Simulation summary

Crystal & Space group & Theory & Remark & Maximum zone-center phonon frequency (no LO-TO splitting) [cm⁻¹] & measured \\
\hline
FeBaF$_{4}$ & Cmc2$_{1}$ & r2SCAN+rVV10 & without LO-TO splitting & 499 & - \\
FeDyO$_{3}$ orthoferrite & - & r2SCAN+U & without LO-TO splitting & 654 & highest zone-centre phonon 639.4 cm⁻¹ (powder, 80 K, Raman) \\